[SevenNet-l3i5+D3(BJ) (machine-learned potential)] 2H-lead diiodide, -3.6% biaxial strain in the (0001) plane: volume = 40 Å³ per atom [experimental value: unstrained PbI2 (P-3m1): volume 41.79 Å³/atom (diffraction)]
[PET-OMat-S (machine-learned potential)] Ni₃Pt₂Fe₃ in P-4m2, tetragonal: volume = 13 Å³ per atom
[CHGNet 0.3.0 (machine-learned potential)] Ni₃CdO₄ in Pm-3m, cubic, -0.5% uniaxial strain along [111]: volume = 11 Å³ per atom
[PET-OMat-S (machine-learned potential)] AlSc₂N₃ in Immm, orthorhombic, +0.5% biaxial strain in the (001) plane: volume = 11 Å³ per atom
[PET-OMat-S (machine-learned potential)] AuCu3-type In₃Sc, -3.6% uniaxial strain along [111]: volume = 23 Å³ per atom [experimental value: unstrained In3Sc (Pm-3m): volume 22.18 Å³/atom (diffraction)]
[PET-OMAD-S (machine-learned potential)] Pb2ZnN2 in I4/mmm, at 10 GPa: volume = 16 Å³ per atom
[PBE+D3] defect chalcopyrite cadmium selenogallate: volume = 26 Å³ per atom [experimental value: volume 25.28 Å³/atom (diffraction)]
[r²SCAN] SrAl2TiO6 in R32, at 7.5 GPa: volume = 10 Å³ per atom
[GGA-PBE] A15 PtNb₃ in Pm-3n, cubic: volume = 17 Å³ per atom [experimental value: volume 16.96 Å³/atom (diffraction)]
[PBE+D3(BJ)] vanadium(IV) sulfide in P-3m1, trigonal: volume = 16 Å³ per atom
[PET-MAD-S 1.6 (machine-learned potential)] CuZnAs in F-43m, +1% biaxial strain in the (001) plane: volume = 17 Å³ per atom
[GFN1-xTB (tight binding)] W₆Al in Fmmm, orthorhombic: volume = 17 Å³ per atom
[PET-OMat-S (machine-learned potential)] CuAgCo₂ in P-6m2, hexagonal: volume = 13 Å³ per atom
[r²SCAN] TiHfBiLiO₆ in F-43m, cubic, at 6 GPa: volume = 12 Å³ per atom
[SevenNet-l3i5 (machine-learned potential)] GaNiAgCu in F-43m, cubic: volume = 14 Å³ per atom
[PET-OMat-S (machine-learned potential)] B2 RuAl in Pm-3m, at 3 GPa: volume = 13 Å³ per atom [experimental value: RuAl (Pm-3m) at ambient pressure: volume 13.39 Å³/atom (diffraction)]